DFT results

Task: estimate the DFT-PBEsol result for Co₄FeMn₈ (space group C2/m) (at 8 GPa) (remark: doubtful).
Answer: net magnetization 0.07 μB/atom

Q: What does DFT-PBEsol give for AgF₆Mn (space group R-3)?
A: The net magnetization is 0.25 μB/atom.

Task: estimate the WC result for CoPd₂Pt (space group I-4m2).
Answer: net magnetization 0.72 μB/atom

Q: What does DFT-HSE06 give for CrMn₂Pt (space group Fm-3m)?
A: The net magnetization is 3.22 μB/atom.

Q: What does DFT-r2SCAN give for C15 Fe₂Zr (space group Fd-3m)?
A: The net magnetization is 1.17 μB/atom.
Measurements on it find a net moment of 1.05 μB/atom (at 4.2 K).

Q: What does DFT-PBEsol give for MnAu5 (space group Pmmn) (spins ferromagnetic)?
A: The net magnetization is 0.71 μB/atom.

Task: estimate the DFT-r2SCAN result for Ni4Co4Si3Ge (space group Pm) (on the lattice of Pt4Co4Si3Ge).
Answer: net magnetization 0.47 μB/atom

Task: estimate the DFT-PBEsol result for Au₉Fe₇ (space group I4/mmm) (fixed Fe₇Pd₉ cell) (remark: doubtful).
Answer: net magnetization 0.49 μB/atom

Q: What does DFT-r2SCAN give for Al₃Cr (space group I4/mmm) (+1% axial strain in the [001] direction) (remark: not the ground state)?
A: The net magnetization is 0.65 μB/atom.

Task: estimate the DFT-PBEsol result for LuMnRh₂ (space group Pmmm).
Answer: net magnetization 0.00 μB/atom

Q: What does DFT-r2SCAN give for Cd₂In₃MnZn (space group C2/m)?
A: The net magnetization is 0.54 μB/atom.

Q: What does r2SCAN+SOC give for As₂MnO₆ (space group P-31m)?
A: The net magnetization is 0.56 μB/atom.

Task: estimate the DFT (LDA) result for CrFe₄Rh (space group F-43m) (remark: doubtful).
Answer: net magnetization 0.83 μB/atom

Q: What does DFT-r2SCAN give for CrHfF6 (space group I4/mmm) (spins alternating (110) planes)?
A: The net magnetization is 0.00 μB/atom.

Task: estimate the DFT-HSE06 result for Nb4Mn4Ni4Tl3Ga (space group P-43m) (remark: not the ground state).
Answer: net magnetization 0.92 μB/atom

Q: What does WC give for FeGeRhTi (space group F-43m) (fixed MnFeRhGe cell)?
A: The net magnetization is 0.25 μB/atom.

Q: What does MS0 give for Au₇CoSi₂ (space group I4/mmm) (remark: doubtful: the run may have ended in a false, metastable or unconverged electronic or spin state)?
A: The net magnetization is 0.21 μB/atom.

Q: What does DFT-HSE06 give for BiLaNdO₂ (space group P4/mmm)?
A: The net magnetization is 0.56 μB/atom.

Q: What does DFT (LDA) give for CrRh₂Se₄ (space group C2/m) (magnetic ordering: UUD)?
A: The net magnetization is 0.12 μB/atom.

Q: What does DFT-PBEsol give for Au₄Cr (space group I4/m) (FM configuration)?
A: The net magnetization is 0.73 μB/atom.

Q: What does rev-vdW-DF2 give for MnRuCl6 (space group C2/m) (on the lattice of MnRuBr6)?
A: The net magnetization is 0.78 μB/atom.

Q: What does DFT (LDA) give for Cu6CoNi (space group P-6m2)?
A: The net magnetization is 0.19 μB/atom.

Q: What does DFT-PBEsol give for BaO₆RuSrTi (space group F-43m) ([111] axis strained by +4.5%, remaining dimensions unchanged)?
A: The net magnetization is 0.20 μB/atom.

Task: estimate the DFT-PBEsol result for C₆FeMnN₆Rb₂ (space group Fm-3m).
Answer: net magnetization 0.06 μB/atom